Calculated properties

SrCu2O2 [I4_1/amd, #141] by PBEsol → lattice parameter along the a axis 5.418 Å, lattice constant c 9.736 Å; vs measured: a = 5.469, c = 9.826 Å (powder)